Li2HfF6 (P-31m), S on F's site by HSE06 (remark: further charges may be stable) -> transition level ε(+3/+2) measured from the VBM 3.14 eV, transition level ε(+3/+2) measured down from the CBM 6.76 eV, transition level ε(+2/+1) measured from the VBM 3.16 eV, transition level ε(+2/+1) measured down from the CBM 6.74 eV, transition level ε(+1/0) measured from the VBM 4.35 eV, transition level ε(+1/0) measured down from the CBM 5.55 eV
PtxTi1−xSe2 (x = 0.857) (P-3m1, #164), random substitutional alloy by HSE06 -> calculated band-gap energy 0.53 eV
HfTiO4 (hafnium titanate) (I41/a, #88), H_i center by r2SCAN with HSE06 band edges -> number of singly occupied orbitals in the +1 charge state 0.00, number of singly occupied orbitals in the 0 charge state 1, number of singly occupied orbitals in the -1 charge state 0.00
potassium copper niobium sulfide K2CuNbS4 (Fddd, #70), (001) surface, terminated by K over 2 S by r2SCAN+rVV10 -> surface relaxation Δz of the outer K atoms (relative to the slab center, outward positive) -0.18 angstrom
MgSnN2 (magnesium tin nitride) (I-42d, #122), hole self-trapping by r²SCAN (remark: no self-trapped carrier was found) -> stabilisation energy of the self-trapped state 0.00 eV
Ni2B (dinickel boride) (I4/mcm, #140), neutral V_B center, B-rich by r²SCAN -> formation energy E_f 1.35 eV
lanthanum nickel gallium phosphide La2Ni4GaP3 (P-4m2, #115), (001) surface, terminated by La over P by r²SCAN -> workfunction 2.50 eV
Hf2N2S (Immm, #71), F_S center, in the growth that favours it most by r2SCAN with HSE06 band edges -> formation energy E_f of the defect with charge +1 for a Fermi level at the top of the valence band -0.61 eV, formation energy E_f of the defect with charge 0 for a Fermi level at the top of the valence band 1.83 eV, formation energy E_f of the defect with charge -1 for a Fermi level at the top of the valence band 4.66 eV
3C-silicon carbide, Li_Si center, in the growth that favours it most by r2SCAN with HSE06 band edges (remark: further charges may be stable) -> formation energy E_f of the defect with charge 0 for a Fermi level at the top of the valence band 5.04 eV, formation energy E_f of the defect with charge -1 for a Fermi level at the top of the valence band 6.46 eV, formation energy E_f of the defect with charge -2 for a Fermi level at the top of the valence band 8.35 eV, formation energy E_f of the defect with charge -3 for a Fermi level at the top of the valence band 10.72 eV
h-boron nitride, N_B-H_i associate by PBE0 (remark: some electrons of N_B–H_i(-3) may be the host's own; N_B–H_i(-3) may not be converged) -> transition level ε(−2/−3) measured from the VBM 5.43 eV
Ba2Mn3Sb2O2 (I4/mmm, #139), neutral V_Ba center, Ba-rich by r²SCAN -> formation energy E_f 3.01 eV
MnCoGa intermetallic (I4mm, #107), (101) surface, terminated by Mn over Ga by r²SCAN -> workfunction 3.87 eV
Zn2Sn2As3P (C2, #5), H_i center, in the growth that favours it most by r2SCAN+rVV10 with HSE06 band edges -> formation energy with the Fermi level at midgap 1.50 eV
zavaritskite (bismuth oxyfluoride) (P4/nmm, #129), (100) surface, terminated by BiOF over BiOF, from the bulk band edges by HSE06 -> ionization potential (IP) 6.16 eV
niobium nitride Nb5N6 (P63/mcm, #193), (0001) surface, terminated by half a plane of Nb over 3 N by r²SCAN -> surface relaxation Δz of the outer Nb atoms (relative to the slab center, outward positive) -0.36 angstrom
cadmium zinc selenide CdZn3Se4 (P-43m, #215), (210) surface, terminated by Cd (out of CdZn) over Se, half a plane of Zn and Se, from the bulk band edges by HSE06 -> electron affinity 3.64 eV
Ca2Ir3Al9 intermetallic (Cmcm, #63), one aluminum and one iridium atom with their lattice sites swapped, charge: 0 by r²SCAN -> formation energy of a pair of neighbouring anti-site defects 1.81 eV
HP2-silicon disulfide by r²SCAN -> V/N 22.8 Å3/atom [experiment: SiS2 (I-42d): volume = 21.34 Å³/atom (diffraction)]
defect chalcopyrite zinc gallium telluride(001) surface, terminated by half a plane of Ga over 2 Te by r2SCAN+rVV10 -> mean surface excess energy per unit area 0.63 J/m², surface LUMO depth below the bulk conduction band minimum 0.36 eV, mean surface stress (fxx + fyy)/2 (tension positive) 1.0 N/m
RbMgCl3 (rubidium magnesium chloride) (P63/mmc, #194), (10-12) surface, terminated by half a plane of Cl over Mg by r2SCAN+rVV10 -> scalar surface stress ½ Tr f (positive if tensile) 0.2 N/m
Zn5TeSe4 (I-4m2, #119), Se_Zn center, site 4e at 0 0 0.19, in the growth that favours it most by r2SCAN with HSE06 band edges -> formation energy E_f of the defect with charge +2 for a Fermi level at the top of the valence band 1.83 eV, formation energy E_f of the defect with charge +1 for a Fermi level at the top of the valence band 1.89 eV, formation energy E_f of the defect with charge 0 for a Fermi level at the top of the valence band 2.25 eV, formation energy E_f of the defect with charge -1 for a Fermi level at the top of the valence band 4.02 eV, formation energy E_f of the defect with charge -2 for a Fermi level at the top of the valence band 5.46 eV
Ti2Ga0.5Sn0.5C (P63/mmc), random alloy by r²SCAN -> average first-neighbour Ti–Ga interatomic distance 2.88 angstrom, average first-neighbour Ti–Sn interatomic distance 2.91 angstrom, average first-neighbour Ga–Ga interatomic distance 3.04 angstrom, average first-neighbour Ga–Sn interatomic distance 3.11 angstrom, average first-neighbour Sn–Sn interatomic distance 3.19 angstrom
2H-MoS2 (P63/mmc), Re on Mo's site by r²SCAN (remark: the donor level of Re_Mo is probably too deep; at or just beyond a band edge in HSE06) -> transition level ε(0/−1) measured from the VBM 1.12 eV
pyrite-type MnTe2 (Pa-3) by r2SCAN+rVV10 -> total magnetic moment per atom 0.00 μ_B/atom